compound & symmetry & theory & remark & result & experiment \\
\hline
LaRhSi3 & I4mm & DFT (r2SCAN) & metallic, and in good metals electrons carry most of the heat & electron thermal conductivity k$_{e}$ at 300 K (WF law) 25 W/mK; K/μ 1.85; longitudinal wave speed c$_{L}$ 5.90 km s⁻¹; v$_{t}$ 3.31 km s⁻¹; Debye-averaged speed of sound 3.68 km s⁻¹; Debye temperature T$_{D}$ 418 K; minimum lattice thermal conductivity 1.0 W/mK & Debye temperature = 357 K (BaNiSn3-type tetragonal, ceramic, calorimetric, specific heat) \\
In$_{3}$IrNa$_{3}$O$_{8}$ & R$\bar{3}$m & hybrid DFT (HSE06) & - & computed E$_{g}$^dir 1.49 eV & - \\
Al$_{3}$La$_{2}$Ru$_{2}$ & C2/m & DFT (r2SCAN) & - & imaginary part of the dielectric constant due to interband transitions at 0.5 eV 59; imaginary part of the dielectric constant due to interband transitions at 0.75 eV 42; imaginary part of the dielectric constant due to interband transitions at 1 eV 39; imaginary part of the dielectric constant due to interband transitions at 1.25 eV 33; imaginary part of the dielectric constant due to interband transitions at 1.5 eV 27; imaginary part of the dielectric constant due to interband transitions at 2 eV 20 & - \\
F$_{5}$Ni$_{3}$O & Pmn2$_{1}$ & r2SCAN+U & - & average volume of nickel atoms by Bader partitioning 8.6 Å³; average volume of oxygen atoms by Bader partitioning 12.5 Å³; average volume of fluorine atoms by Bader partitioning 12.2 Å³ & - \\
IrRh$_{3}$Sn$_{4}$ & Pm & DFT (r2SCAN) & - & average volume of rhodium atoms by Bader partitioning 19.2 Å³; average volume of iridium atoms by Bader partitioning 21.9 Å³; average volume of tin atoms by Bader partitioning 18.0 Å³ & - \\
CaLa3Mn4O10 & Pc & r2SCAN+U shifted to the HSE06 gap & - & n$_{a}$(589 nm) 2.41; b-axis refractive index at 589 nm 2.65; RI (λ = 589 nm, ⊥ ab plane) 2.11 & - \\
Pt$_{2}$RhSn & P4/mmm & DFT (r2SCAN) & - & Pt–Pt nearest-neighbor distance 2.79 angstrom; NN Rh–Sn separation 2.79 angstrom & - \\
Au$_{5}$InZn$_{3}$ & P6$_{3}$/mcm & DFT (r2SCAN) & - & unscreened Drude plasma energy 6.64 eV; lowest of the three principal unscreened plasma energies 6.54 eV; position of the lowest plasmon resonance 11.41 eV; −Re(ε)/Im(ε) at a wavelength of 633 nm 1.2; opaque-surface solar absorptance α$_{sol}$ 20 %; VLT (10 nm film) 24 % & - \\
MnNbNi$_{9}$V & R3m & DFT (r2SCAN) & - & average volume of niobium atoms by Bader partitioning 12.0 Å³; average volume of vanadium atoms by Bader partitioning 9.4 Å³; average volume of manganese atoms by Bader partitioning 10.1 Å³; average volume of nickel atoms by Bader partitioning 11.7 Å³ & - \\
B$_{4}$Ni & Cm & DFT (r2SCAN) & - & R(450 nm) 35 %; R(550 nm) 35 %; R(633 nm) 35 %; R(650 nm) 36 % & - \\
Y3Fe2Ga9 & Immm & DFT (r2SCAN) & - & formation energy -0.5 eV atom⁻¹ & - \\
Ba$_{2}$CuNRh & P4/mmm & r2SCAN+rVV10 & - & formation energy -0.4 eV atom⁻¹ & - \\